According to r2SCAN meta-GGA, In1 Se1 (010) (#58) (16.6 Å thin film) has a theoretical VBM–CBM gap of 0.00 eV. Measurements on bulk In1 Se1 (γ, R3m) find a band gap of 1.29 eV.
At the HSE06@PBE level, BiInO3 (Pnma) shows a theoretical VBM–CBM gap of 3.47 eV.
According to HSE06@PBE, a sheet of HfZrS4 (C2/m) (1 layer) has a theoretical VBM–CBM gap of 2.23 eV.
According to HSE06 hybrid DFT, Pb3 Se2 Te1 (010) (#15) (19.8 Å thin film) has a theoretical VBM–CBM gap of 0.83 eV.
According to HSE06@PBE, Al1 K1 Mo2 O8 (#164) has a theoretical VBM–CBM gap of 5.73 eV.
According to HSE06@PBE, ordered CdTe0.25Se0.75 (#215) has a theoretical VBM–CBM gap of 1.28 eV.
According to r2SCAN meta-GGA, Ni6Al5In4 (R3) has a theoretical VBM–CBM gap of 0.00 eV.
At the DFT (PBEsol) level, the (010) surface of Mg4CdO5 (Immm) (8.8 Å film) shows a theoretical VBM–CBM gap of 2.11 eV.
At the DFT (PBEsol) level, Mg2SnSiN4 (Pc) shows a theoretical VBM–CBM gap of 1.98 eV.
According to HSE06@PBE, C2 Mg1 (#139) has a theoretical VBM–CBM gap of 2.90 eV.
At the DFT (PBE) level, ordered Ga0.75Al0.25N (#26) shows a theoretical VBM–CBM gap of 2.23 eV. Measurements on Ga0.75Al0.25N (alloy, P63mc) find a band gap of 3.95 eV (film, 106 nm, 300 K, spectroscopic ellipsometry).
According to DFT (PBE), Ca1 Cd1 F4 (101) (#123) (6.4 Å thin film) has a theoretical VBM–CBM gap of 4.21 eV.
At the DFT-LDA level, Ga2 Li3 (0001) (#166) (13.8 Å thin film) shows a theoretical VBM–CBM gap of 0.00 eV.
At the HSE06@PBE level, zinc blende SnC (110) (slab thickness 3.6 Å, H-passivated) shows a theoretical VBM–CBM gap of 3.77 eV.
At the HSE06@PBE level, As2 Ga2 In1 P1 (#119) shows a theoretical VBM–CBM gap of 1.15 eV.
At the PBE+D3(BJ) level, the (010) surface of GaAl2P2As (Imm2) (5.9 Å film) shows a theoretical VBM–CBM gap of 0.34 eV.